Simulation summary

1. La2RuLi3 (R-3m): SevenNet-0 (machine-learned potential) (remark: doubtful: the cell is unstable against strain in DFT) elastic constant C44 18.23 GPa, Poisson's ratio (Hill average) 0.389
2. MgMn4Se2Te3 (I-4m2): SevenNet-0 (machine-learned potential) elastic constant C44 12.48 GPa, Poisson's ratio (Hill average) 0.386, longitudinal speed of sound in a polycrystal 3.621 km/s, transverse speed of sound in a polycrystal 1.561 km/s, elastic Debye temperature 169.1 K
3. TaNbCuAl3 (R3m): PBEsol elastic constant C44 122.9 GPa, Poisson's ratio (Hill average) 0.201, longitudinal speed of sound in a polycrystal 6.523 km/s, transverse speed of sound in a polycrystal 3.990 km/s, elastic Debye temperature 534.3 K
4. ScAuO (P4/nmm): PBEsol elastic constant C44 20.41 GPa, Poisson's ratio (Hill average) 0.357, longitudinal speed of sound in a polycrystal 4.006 km/s, transverse speed of sound in a polycrystal 1.891 km/s, elastic Debye temperature 257.3 K
5. YZrInGa (P4mm): SevenNet-l3i5 (machine-learned potential) elastic constant C44 33.25 GPa, Poisson's ratio (Hill average) 0.366, longitudinal speed of sound in a polycrystal 4.129 km/s, transverse speed of sound in a polycrystal 1.897 km/s, elastic Debye temperature 225.4 K
6. RhCuAl4 (R-3m): PET-MAD-S 1.6 (machine-learned potential) elastic constant C44 48.69 GPa, Poisson's ratio (Hill average) 0.321, longitudinal speed of sound in a polycrystal 5.917 km/s, transverse speed of sound in a polycrystal 3.040 km/s, elastic Debye temperature 399.4 K
7. SnGe4C (I-4m2): LDA (remark: doubtful: the cell is unstable against strain in DFT) elastic constant C44 58.74 GPa, Poisson's ratio (Hill average) 0.290, Vickers hardness (empirical estimate) 6.268 GPa, longitudinal speed of sound in a polycrystal 4.846 km/s, transverse speed of sound in a polycrystal 2.636 km/s, elastic Debye temperature 325.2 K
8. Ag2SbAlTe4 (I-4): PET-OMat-S (machine-learned potential) (remark: doubtful: the cell is unstable against strain in DFT) elastic constant C44 5.50 GPa, Poisson's ratio (Hill average) 0.419, longitudinal speed of sound in a polycrystal 2.957 km/s, transverse speed of sound in a polycrystal 1.103 km/s, elastic Debye temperature 114.2 K
9. MgYLa2O (P4/mmm): MACE-MPA-0 (machine-learned potential) elastic constant C44 42.00 GPa, Poisson's ratio (Hill average) 0.259, longitudinal speed of sound in a polycrystal 4.244 km/s, transverse speed of sound in a polycrystal 2.420 km/s, elastic Debye temperature 271.9 K
10. CdIn4Sb4S (R3m): PBEsol elastic constant C44 17.15 GPa, Poisson's ratio (Hill average) 0.306, longitudinal speed of sound in a polycrystal 3.555 km/s, transverse speed of sound in a polycrystal 1.881 km/s, elastic Debye temperature 195.6 K
11. Ag2CdSiTe4 (I-42m): PET-MAD-S 1.6+D3(BJ) (machine-learned potential) elastic constant C44 21.16 GPa, Poisson's ratio (Hill average) 0.365, longitudinal speed of sound in a polycrystal 3.372 km/s, transverse speed of sound in a polycrystal 1.555 km/s, elastic Debye temperature 166.0 K
12. NbRhSi (F-43m): LDA elastic constant C44 102.9 GPa, Poisson's ratio (Hill average) 0.325, longitudinal speed of sound in a polycrystal 6.540 km/s, transverse speed of sound in a polycrystal 3.332 km/s, elastic Debye temperature 438.1 K
13. BaPb2S3 (P-3m1): PET-OMat-S (machine-learned potential) elastic constant C44 37.29 GPa, Poisson's ratio (Hill average) 0.267, longitudinal speed of sound in a polycrystal 3.649 km/s, transverse speed of sound in a polycrystal 2.058 km/s, elastic Debye temperature 221.3 K
14. ScAgS2 (P3m1): SevenNet-0 (machine-learned potential) elastic constant C44 11.19 GPa, Poisson's ratio (Hill average) 0.378, longitudinal speed of sound in a polycrystal 4.436 km/s, transverse speed of sound in a polycrystal 1.963 km/s, elastic Debye temperature 238.7 K
15. CuAl5 (I4/mcm): PET-MAD-S 1.6 (machine-learned potential) elastic constant C44 37.06 GPa, Poisson's ratio (Hill average) 0.317, longitudinal speed of sound in a polycrystal 6.464 km/s, transverse speed of sound in a polycrystal 3.349 km/s, elastic Debye temperature 443.4 K
16. CsNa2BN2 (I4/mmm): PET-MAD-S 1.6 (machine-learned potential) elastic constant C44 20.53 GPa, Poisson's ratio (Hill average) 0.260, longitudinal speed of sound in a polycrystal 4.557 km/s, transverse speed of sound in a polycrystal 2.595 km/s, elastic Debye temperature 337.3 K
17. Ti4Ir (I4/m): MACE-MPA-0 (machine-learned potential) elastic constant C44 64.13 GPa, Poisson's ratio (Hill average) 0.352, longitudinal speed of sound in a polycrystal 5.396 km/s, transverse speed of sound in a polycrystal 2.578 km/s, elastic Debye temperature 342.1 K
18. V2MoPd (P4/mmm): PET-MAD-S 1.6 (machine-learned potential) elastic constant C44 94.43 GPa, Poisson's ratio (Hill average) 0.310, longitudinal speed of sound in a polycrystal 5.791 km/s, transverse speed of sound in a polycrystal 3.039 km/s, elastic Debye temperature 417.0 K
19. NbRh3Cd2 (P4/mmm): PBEsol elastic constant C44 79.25 GPa, Poisson's ratio (Hill average) 0.348, longitudinal speed of sound in a polycrystal 4.861 km/s, transverse speed of sound in a polycrystal 2.349 km/s, elastic Debye temperature 312.6 K
20. LiNbO3-type MgTiO3: PET-OMAD-S (machine-learned potential) elastic constant C44 69.34 GPa, Poisson's ratio (Hill average) 0.299, longitudinal speed of sound in a polycrystal 8.288 km/s, transverse speed of sound in a polycrystal 4.440 km/s, elastic Debye temperature 682.0 K; vs experimental value: MgTiO3 (R-3): Debye temperature = 687 K (from elastic constants, from the density and sound velocities measured by Liebermann); MgTiO3 (ilmenite structure, R-3): longitudinal speed of sound = 8.38 km/s (polycrystal), transverse speed of sound = 4.49 km/s (polycrystal)
21. CoPt5 (P4/mmm): MACE-MPA-0 (machine-learned potential) elastic constant C44 78.08 GPa, Poisson's ratio (Hill average) 0.371, longitudinal speed of sound in a polycrystal 4.297 km/s, transverse speed of sound in a polycrystal 1.946 km/s, elastic Debye temperature 264.7 K
22. Ti3Rh2CoAl3 (P-62m): MACE-MPA-0 (machine-learned potential) elastic constant C44 74.10 GPa, Poisson's ratio (Hill average) 0.329, longitudinal speed of sound in a polycrystal 6.297 km/s, transverse speed of sound in a polycrystal 3.182 km/s, elastic Debye temperature 432.8 K
23. Sr5S4Te (I4/m): PET-MAD-S 1.6 (machine-learned potential) elastic constant C44 23.90 GPa, highest zone-centre vibration of the computed cell 237.2 cm⁻¹, Poisson's ratio (Hill average) 0.234, longitudinal speed of sound in a polycrystal 4.790 km/s, transverse speed of sound in a polycrystal 2.823 km/s, elastic Debye temperature 301.4 K
24. Ag2AlBS4 (I-4): MACE-MPA-0 (machine-learned potential) elastic constant C44 24.81 GPa, Poisson's ratio (Hill average) 0.359, longitudinal speed of sound in a polycrystal 4.962 km/s, transverse speed of sound in a polycrystal 2.329 km/s, elastic Debye temperature 292.4 K
25. NaZnBi (P6_3mc): PET-OMat-S (machine-learned potential) elastic constant C44 20.51 GPa, Poisson's ratio (Hill average) 0.264, longitudinal speed of sound in a polycrystal 2.964 km/s, transverse speed of sound in a polycrystal 1.678 km/s, elastic Debye temperature 188.4 K
26. SnGe3Si8 (P3m1): PET-MAD-S 1.6 (machine-learned potential) elastic constant C44 41.26 GPa, Poisson's ratio (Hill average) 0.251, Vickers hardness (empirical estimate) 6.988 GPa, longitudinal speed of sound in a polycrystal 6.258 km/s, transverse speed of sound in a polycrystal 3.611 km/s, elastic Debye temperature 426.7 K
27. Ga6As5Sb (P3m1): PET-MAD-S 1.6 (machine-learned potential) elastic constant C44 32.05 GPa, Poisson's ratio (Hill average) 0.240, Vickers hardness (empirical estimate) 5.778 GPa, longitudinal speed of sound in a polycrystal 4.591 km/s, transverse speed of sound in a polycrystal 2.684 km/s, elastic Debye temperature 307.9 K
28. Pt3B2 (R-3c): PET-OMAD-S (machine-learned potential) elastic constant C44 124.9 GPa, Poisson's ratio (Hill average) 0.353, longitudinal speed of sound in a polycrystal 4.697 km/s, transverse speed of sound in a polycrystal 2.238 km/s, elastic Debye temperature 326.5 K
29. BaNiZnBr6 (P312): WC elastic constant C44 14.77 GPa, largest spin moment on one atom 1.361 μB, Poisson's ratio (Hill average) 0.345, longitudinal speed of sound in a polycrystal 3.195 km/s, transverse speed of sound in a polycrystal 1.553 km/s, elastic Debye temperature 167.4 K
30. HgZn4S4Se (R3m): PET-OMAD-S (machine-learned potential) elastic constant C44 18.72 GPa, Poisson's ratio (Hill average) 0.337, longitudinal speed of sound in a polycrystal 4.358 km/s, transverse speed of sound in a polycrystal 2.163 km/s, elastic Debye temperature 262.4 K
31. Ga2AsBi (I-42d): PET-OMAD-S (machine-learned potential) elastic constant C44 36.36 GPa, Poisson's ratio (Hill average) 0.268, longitudinal speed of sound in a polycrystal 3.612 km/s, transverse speed of sound in a polycrystal 2.033 km/s, elastic Debye temperature 225.1 K
32. Hg2Zn2S3Te (P3m1): PET-OMAD-S (machine-learned potential) elastic constant C44 16.48 GPa, Poisson's ratio (Hill average) 0.358, longitudinal speed of sound in a polycrystal 3.468 km/s, transverse speed of sound in a polycrystal 1.630 km/s, elastic Debye temperature 189.2 K